Compound; Symmetry; System; Theory; Remark; Highest-frequency Γ mode without LO–TO splitting [cm^-1]; experiment
tetragonal PtBaSi3; I4mm; under uniaxial strain of -1.5% in the [001] direction; PET-MAD-S 1.6 (machine-learned potential); without LO-TO splitting; 344; -
rhombohedral SnInAu4; R3; -; PET-OMat-S (machine-learned potential); without LO-TO splitting; 170; -
zinc blende gallium mononitride; F-43m; at a pressure of 3 GPa; GGA-PBE; without LO-TO splitting; 526; GaN (F-43m) at ambient pressure: highest zone-centre phonon 552 cm⁻¹
monoclinic GaSc5N6; C2/m; -; PET-OMAD-S (machine-learned potential); without LO-TO splitting; 673; -
trigonal ZnHgTe2; P3m1; -; GGA-PBE; without LO-TO splitting; 186; -
monoclinic Mo2TaCN2; Cm; -; PET-OMat-S (machine-learned potential); without LO-TO splitting; 673; -
sulvanite-type copper niobium sulfide; -; -; GGA-PBEsol; without LO-TO splitting; 433; highest zone-centre phonon 440 cm⁻¹ (infrared reflectivity)
tetragonal Al2PSb; P-4m2; under uniaxial strain of +2.4% in the [100] direction; PET-OMat-S (machine-learned potential); without LO-TO splitting; 370; -
RuCo2NiSi8; Pmmm; -; GGA-PBEsol; without LO-TO splitting; 416; -
orthorhombic NbZr2HfS8; Pmm2; -; GGA-PBE; without LO-TO splitting; 376; -
trigonal Ga2YN3; P3m1; -; PET-MAD-S 1.6+D3(BJ) (machine-learned potential); without LO-TO splitting; 762; -
tetragonal GeWO5; I4mm; -; MACE-MPA-0 (machine-learned potential); without LO-TO splitting; 952; -
GaSe (gallium monoselenide); -; freestanding sheet, +1.5% uniaxial strain along the shortest lattice vector, other dimensions fixed; DFT-LDA; without LO-TO splitting; 313; -
trigonal Y3C2Br; P-3m1; ε_biax = -0.75% in the (0001) plane; PET-OMat-S (machine-learned potential); without LO-TO splitting; 521; -
trigonal Hf2SSe2Te; P3m1; -; rev-vdW-DF2; without LO-TO splitting; 291; -
orthorhombic GeSi3; Pmn21; ε_biax = +1.5% in the (001) plane; GGA-PBEsol; without LO-TO splitting; 481; Si0.75Ge0.25 (diamond-type random alloy, Fd-3m): highest zone-centre phonon 502 cm⁻¹ (film, 300 K, Raman scattering)